Computed values

- WPt5 (P-62m), +3% uniaxial strain along [1-100], other dimensions held: DFT (PBEsol) lowest optical phonon at the zone centre (negative if imaginary) 68.82 cm⁻¹
- orthorhombic PbSnGe4 (Imm2), +2.25% shear strain between [010] and [100]: hybrid DFT (HSE06) (remark: without LO-TO splitting) highest zone-center phonon 278 cm-1
- monoclinic InK2Br5 (C2): DFT (PBEsol) shear modulus (Hill average) 2.80 GPa, Young's modulus (Hill average) 7.50 GPa, Poisson's ratio (Hill average) 0.338, longitudinal speed of sound in a polycrystal 1.907 km/s, transverse speed of sound in a polycrystal 0.944 km/s
- SrMg7O8 (P3m1): MACE-MPA-0+D3(BJ) (machine-learned potential) bulk modulus 107 GPa
- GaAl6Sb4As3 (R3m): DFT (r2SCAN) density 4.226 g/cm³, mean distance to the nearest neighbour 2.542 Å, lattice constant a 4.214 Å, lattice constant c 72.32 Å, mean distance from the Sb site to its 4 nearest neighbours 2.627 Å
- orthorhombic Ni5Ge (Cmmm): DFT (r2SCAN) (remark: without LO-TO splitting) highest zone-center phonon 289 cm-1
- tetragonal CdLi2SiSe4 (I-4): hybrid DFT (HSE06) lattice constant a 5.921 Å, lattice constant c 11.11 Å, density 4.010 g/cm³, mean distance to the nearest neighbour 2.400 Å, shortest distance from Si to its first shell of neighbours 2.279 Å, longest distance from Si to its first shell of neighbours 2.279 Å
- tetragonal Al2Ni2VTa (P-4m2): MACE-MPA-0 (machine-learned potential) shear modulus (Hill average) 51.47 GPa, Young's modulus (Hill average) 137.6 GPa, elastic constant C11 211.3 GPa, elastic constant C12 113.7 GPa, elastic constant C13 98.04 GPa, elastic constant C33 225.6 GPa
- orthorhombic SnGe5Si2 (Cmm2): rVV10 density of states within about 0.2 eV of the Fermi level 0.048 states/eV per atom
- CaMgIn4O8 (Pm): DFT (LDA) (remark: doubtful: it includes the strain energy of another functional's geometry) energy of mixing from CaIn2O4 and MgIn2O4 in the P21/m structure 44.25 meV/atom
- orthorhombic silicon diselenide (Ibam), at 4 GPa: DFT (LDA) theoretical band gap 0.87 eV [lab value: SiSe2 (phase not stated) at ambient pressure: band gap = 2.4 eV]
- trigonal In3BN3P (P3m1): DFT (LDA) formation energy -0.23 eV/atom
- MgCdZnS3 (P3m1): MS2 theoretical band gap 2.12 eV
- chalcostibite CuSbS2 (Pnma), +0.5% uniaxial strain along [001]: DFT (r2SCAN) (remark: without LO-TO splitting) highest zone-center phonon 340 cm-1 [lab value: CuSbS2 (chalcostibite, Pnma): highest zone-centre phonon = 335 cm⁻¹ (film, Raman)]
- hexagonal molybdenum ditelluride (P-6m2), +3% biaxial strain in the (0001) plane: DFT (LDA) theoretical band gap 0.88 eV [lab value: unstrained MoTe2 (2H, P63/mmc): band gap = 1.0 eV (indirect, bulk)]
- cubic RuNb3 (Pm-3n): optB88-vdW density of states within about 0.2 eV of the Fermi level 0.757 states/eV per atom
- hexagonal Cu4LaBa (P6/mmm), on the lattice of BaLaZn4: DFT (r2SCAN) resistivity at 300 K 66.7 μΩ cm
- orthorhombic Y2S2Se (Immm): DFT (PBEsol) volume 26.7 Å³/atom
- wurtzite BeO (P63mc), +3.6% shear strain between [0001] and [1-100]: DFT (r2SCAN) lowest optical phonon at the zone centre (negative if imaginary) 337.2 cm⁻¹, mean lattice thermal conductivity at 300 K 336.8 W/(m K), lattice thermal conductivity across the c axis at 300 K 341.6 W/(m K), lattice thermal conductivity along the c axis at 300 K 327.2 W/(m K), mean lattice thermal conductivity at 300 K with a single isotope of each element 344.3 W/(m K) [lab value: unstrained BeO (P63mc): thermal conductivity = 250 W/(m K) (substrate); unstrained BeO (bromellite, P63mc): thermal conductivity = 370 W/(m K) (in the basal plane); unstrained BeO (wurtzite, P63mc): thermal conductivity = 260 W/(m K)]
- rhombohedral Zn3CdTe4 (R3m), +4.5% uniaxial strain along [11-20], other dimensions held: DFT (r2SCAN) (remark: without LO-TO splitting) highest zone-center phonon 185 cm-1
- rhombohedral BiYCu2O6 (R3): PET-OMat-S (machine-learned potential) bulk modulus 117 GPa
- tetragonal CuFr5O2Po (P4/mmm), +0.5% uniaxial strain along [110]: DFT (PBEsol) volume 39.0 Å³/atom
- trigonal TiBaP2O8 (P-3m1): LDA+U electron effective mass 1.17 m_e
- TiP-type zirconium monophosphide: MS-B86bl theoretical band gap 0.00 eV
- monoclinic Ag4SiGeSe6 (Cm): r²SCAN+D3(BJ) (remark: doubtful: it includes the strain energy of another functional's geometry) formation energy -0.23 eV/atom
- hexagonal Al6CuSi2 (P-62m): HISS theoretical band gap 0.00 eV
- tetragonal Al2Cu2Pd2TiHf (P-4m2): DFT (PBEsol) density of states within about 0.2 eV of the Fermi level 0.459 states/eV per atom, shear modulus (Hill average) 43.87 GPa, Young's modulus (Hill average) 120.6 GPa, elastic constant C11 244.0 GPa, elastic constant C12 87.49 GPa, elastic constant C13 149.8 GPa
- hexagonal PtMoSe4 (P-6m2): mBEEF (remark: doubtful: it includes the strain energy of another functional's geometry) formation energy -0.18 eV/atom
- PbCd4S3Se2 (C2/m): PET-OMat-S (machine-learned potential) formation energy -0.50 eV/atom
- cubic NbHf3C4 (Pm-3m): DFT (PBEsol) resistivity at 300 K 16.9 μΩ cm
- Na3TeO3F3 (R3), at 12 GPa: DFT (PBEsol) (remark: without LO-TO splitting) highest zone-center phonon 827 cm-1
- orthorhombic ZnCdGeO4 (Imma), on the lattice of CdZnSnO4: evGW0@PBEsol theoretical band gap 1.41 eV